DFT (r2SCAN) predicts that HfVMoC2 [R3m] has an average DOS within approximately ±0.2 eV of the Fermi level of 0.290 states/eV per atom, a VRH shear modulus G of 143.1 GPa, a Hill Young's modulus E_H of 357.1 GPa, a second-order elastic constant C11 of 444.3 GPa, a second-order elastic constant C12 of 111.9 GPa and a second-order elastic constant C13 of 137.0 GPa. revPBE predicts that nitratine (NaNO3) has an atomic volume of 14 Å3/atom. When it is measured, the volume is 12.48 Å³/atom (293 K, diffraction). DFT (LDA) gives inverse perovskite K3AuO an electron effective mass m* of 0.31 m_e. PET-OMat-S (machine-learned potential) predicts that HfTa3Al2C2 [P3m1] has a compression modulus of 173 GPa. DFT (PBEsol) predicts that PbFCl-type CaFCl (ε_biax = +1.5% in the (001) plane) (remark: doubtful) has a hole eff. mass (directional harmonic avg.) of 1.503 m_e. DFT (r2SCAN) gives Ru2RhPt [P4mm] (remark: without LO-TO splitting) a highest Γ-point phonon frequency of 221 cm^-1. PET-OMAD-S (machine-learned potential) gives B2NAs [P-4m2] (remark: without LO-TO splitting) a highest Γ-point phonon frequency of 825 cm^-1. DFT (PBEsol) predicts that YScAl2N4 [R-3m] has a mean κ_lat (T = 300 K) of 9.207 W m-1 K-1, a phonon thermal conductivity κ_ph in the plane normal to c at 300 K of 10.11 W m-1 K-1, a lattice thermal conductivity in the c direction at 300 K of 7.404 W m-1 K-1, a Tr(κ_L)/3 at 300 K with zero isotopic mass variance of 9.208 W m-1 K-1 and a lowest ω_opt(Γ) (< 0 if imaginary) of 110.1 cm^-1. TPSS gives VNbCN [Pmm2] (on the lattice of TaNbCN) an average DOS within approximately ±0.2 eV of the Fermi level of 0.816 states/eV per atom and an average v_F of 2.347 10⁵ m/s. DFT (PBEsol) gives L12 ScGa3 [Pm-3m] a Poisson's ratio (Voigt–Reuss–Hill average) of 0.275, a longitudinal wave speed c_L in a polycrystal of 4.727 km/s, a polycrystalline shear wave velocity of 2.632 km/s and a Debye characteristic temperature from elastic data of 341.6 K. PBEsol+D3 predicts that cristobalite-type BPO4 (ε_biax = +1.5% in the (110) plane) has an E_strain of 2.635 meV per atom and an average in-plane stress (σ_xx + σ_yy)/2 (tensile > 0) of 2.775 GPa. DFT (PBEsol) gives beta-AgI [P63mc] (at 1 GPa) a relative change in volume ΔV/V_0 of -2.686 %. DFT (PBE) gives hexagonal close-packed Tc an atomic volume of 14 Å3/atom. Experimentally, it has a volume of 14.30 Å³/atom (diffraction). PET-OMAD-S (machine-learned potential) gives 2H-SiC [P63mc] a compression modulus of 213 GPa. Measurements on SiC (3C, F-43m) find a bulk modulus of 218 GPa (XRD). PW91 gives cubic Laves phase HfW2 an atomic volume of 18 Å3/atom. Measurements on it find a volume of 18.16 Å³/atom (diffraction). r2SCAN+D3(BJ)-ATM predicts that SrGa2 [P6/mmm] has an average DOS within approximately ±0.2 eV of the Fermi level of 0.392 states/eV per atom and an average v_F of 5.746 10⁵ m/s.